Ge2Si [I-4m2] (+2% biaxial strain in the (110) plane, other dimensions held) was studied in r2SCAN, where its lowest optical phonon at the zone centre (negative if imaginary) equals 83.95 cm⁻¹.
SnPbO2 [No. 99] (under uniaxial strain of -2% in the [001] direction) was studied in HSE06@PBE, where its theoretical smallest direct gap equals 2.286 eV.
Within PBEsol, NbZr3O8 [R-3m] (at 2.5 GPa) (remark: doubtful) is found to have a density of states within about 0.4 eV of the Fermi level of 0.318 states/eV per atom.
Within MACE-MPA-0 (machine-learned potential), ZnGeSi2N4 [I-4] (-3% uniaxial strain along [001], other dimensions held) is found to have an energy relative to the unstrained cell of 6.053 meV/atom and a uniaxial stress, positive in tension of -5.663 GPa.
Within PET-MAD-S 1.6+D3(BJ) (machine-learned potential), Sb2SSeTe [No. 160] is found to have an elastic constant C44 of 19.60 GPa.
Ga5N4As [No. 160] was studied in PET-OMat-S (machine-learned potential), where its bulk modulus equals 124 GPa.
GaAuGeSe4 [No. 82] (+6.75% [001]/[100] shear strain) was studied in PET-OMat-S+D3(BJ) (machine-learned potential), where its energy relative to the unstrained cell equals 9.862 meV/atom and its shear stress equals 1.955 GPa.
Within r²SCAN+SOC, AgHf [No. 129] is found to have a volume of 19.3 Å³ per atom.
Within PBEsol, YSc2InN4 [P4mm] (-0.75% biaxial strain in the (001) plane) is found to have a volume of 12.3 Å³ per atom.
NbTa5C2N4 [No. 8] (under uniaxial strain of -1.5% in the [001] direction) was studied in PBE, where its density of states within about 0.4 eV of the Fermi level equals 0.231 states/eV per atom, its energy relative to the unstrained cell equals 3.423 meV/atom and its uniaxial stress, positive in tension equals -6.012 GPa.
Within GLLB-SC, a free-standing 2D crystal of GaInSSe (+1% in-plane biaxial strain) is found to have a mean electron mass of 0.23 electron masses.
Within PBE, Tl2As2TiS6 [No. 147] is found to have a lowest optical phonon at the zone centre (negative if imaginary) of 32.62 cm⁻¹.
Within LDA, NiPtMn2 [No. 47] (under biaxial strain of +0.5% in the (001) plane) (remark: doubtful) is found to have a lattice constant a of 2.561 Å, a lattice constant b of 3.615 Å, a lattice constant c of 4.960 Å, a density of 13.15 g/cm³, a mean distance to the nearest neighbour of 2.270 Å and a shortest distance from Pt to its first shell of neighbours of 2.480 Å.
Within PET-OMat-S (machine-learned potential), CuBa2S3 [No. 174] (remark: doubtful: it relaxed to a cell whose proportions differ from the given one's by over 8%) is found to have a volume of 35.6 Å³ per atom.
Sr4Hf3O10 [I4/mmm] was studied in PBE, where its volume equals 14.8 Å³ per atom.
Within PBE0@PBE, TlSbO3 [No. 148] is found to have a theoretical smallest direct gap of 4.121 eV.
Within PBE, Al6Mn2Mo3 [No. 2] is found to have a lattice constant a of 3.794 Å, a lattice constant b of 4.860 Å and a lattice constant c of 9.974 Å.
Al3AsSb2 [P3m1] (-3% biaxial strain in the (10-10) plane) was studied in PBE+D3 (remark: doubtful: the gap is so narrow that the bands may be inverted), where its hole mass (harmonic mean over directions) equals 0.195 m_e.
Within mBJ, InScO3 [No. 194] (constrained to the ScGaO3 lattice) is found to have a hole mass (harmonic mean over directions) of 1.462 m_e.
Within HSEsol, FeRbCl3 [No. 194] (under biaxial strain of +1% in the (0001) plane) is found to have a largest spin moment on one atom of 3.637 μB. Experimentally, unstrained FeRbCl3 (P63/mmc) has an ordered moment of 2 μB (for Fe, 1.6 K, neutron powder diffraction).
InNa3S2 [Pmmm] was studied in PBEsol, where its energy of formation equals -0.61 eV per atom.
Within HSE06@PBE, Ge13Si3 [No. 8] (under uniaxial strain of -1.5% in the [010] direction) is found to have a theoretical band gap of 0.65 eV.
Zn2YLaCs2Te6 [No. 12] (under uniaxial strain of -1% in the [001] direction) was studied in PBE, where its mean electron mass equals 0.35 electron masses.
Within PET-OMAD-S (machine-learned potential), Pt3Nb5Si8 [No. 6] is found to have a shear modulus (Hill average) of 56.84 GPa, a Young's modulus (Hill average) of 153.9 GPa, a Poisson's ratio (Hill average) of 0.354, a longitudinal speed of sound in a polycrystal of 5.339 km/s, a transverse speed of sound in a polycrystal of 2.537 km/s and an elastic Debye temperature of 344.7 K.
Hf3SiO8 [No. 71] was studied in r2SCAN (remark: doubtful), where its volume equals 11.2 Å³ per atom.
Within LDA, Ta3ZrSi4 [No. 6] is found to have a theoretical band gap of 0.00 eV.
Within PBEsol+SOC, Sn2CuAu [No. 164] is found to have a theoretical band gap of 0.00 eV.
Within PBEsol, rock-salt niobium mononitride (remark: doubtful) is found to have a mean Fermi velocity of 8.461 10⁵ m/s.
TaScCa2O6 [No. 123] was studied in HSEsol, where its theoretical band gap equals 3.25 eV.
Within PBEsol, cinnabar-type mercuric telluride (remark: doubtful) is found to have a hole mass (harmonic mean over directions) of 2.706 m_e. As measured, HgTe (F-43m) has a hole mass of 0.42 m_e (from low-temperature measurements).
germanium-IV (P = 4 GPa) was studied in LDA, where its lowest optical phonon at the zone centre (negative if imaginary) equals 69.15 cm⁻¹.
TiZrGe2 [No. 38] was studied in PET-MAD-S 1.6 (machine-learned potential), where its volume equals 17.5 Å³ per atom.